First-principles data

When Heusler LiIrGa2 is calculated with BLYP, the formation energy is -0.5 eV per atom.

Experimentally, CuY (Pm-3m) has a C44 of 32.3 GPa (300 K, experiment quoted from Morris et al. 2004) and a Poisson's ratio of 0.3 (from measured elastic constants). Experimentally, CuY (Pnma) has a Debye temperature of 260 K (calorimetric, calorimetry 2-80 K). We ran DFT (PBEsol) on CsCl-type CuY and found that its elastic stiffness constant C44 is 40.93 GPa, its ν_VRH is 0.294, its longitudinal sound velocity vl (polycrystalline) is 4.557 km s⁻¹, its aggregate shear-wave velocity VS is 2.462 km s⁻¹ and its Debye temperature from elastic constants is 301.6 K.

When BeHgS2 (R3m) is calculated with DFT (PBEsol), the cell volume per atom is 19 Å3/atom.

When Sc2InN3 (P-3m1) is calculated with SCAN, the CBM effective mass is 0.54 m₀.

When fluorite-type TiH2 is calculated with DFT (PBEsol) (remark: without LO-TO splitting), the top zone-centre optical mode is 1311 cm⁻¹.

We ran DFT (PBEsol) on beta-brass (CuZn) (Pm-3m, No. 221) (under biaxial strain of -2% in the (111) plane) and found that its ρ0λ within the basal plane is 6.948 10⁻¹⁶ Ω m², its ρλ figure of merit for c-axis transport is 7.021 10⁻¹⁶ Ω m², its strain energy is 9.161 meV per atom and its half-trace of the in-plane stress tensor (compression negative) is -6.505 GPa.

When ordered Mg0.5Zn0.5O (R-3m, No. 166) (+1.5% biaxial (11-20) strain at constant perpendicular cell length) is calculated with DFT (PBEsol), the strain energy is 4.966 meV per atom and the half-trace of the in-plane stress tensor (compression negative) is 5.781 GPa.

We ran HSE06@PBE on BeZn2Se3 (I-4m2) and found that its calculated minimum direct band gap is 3.058 eV.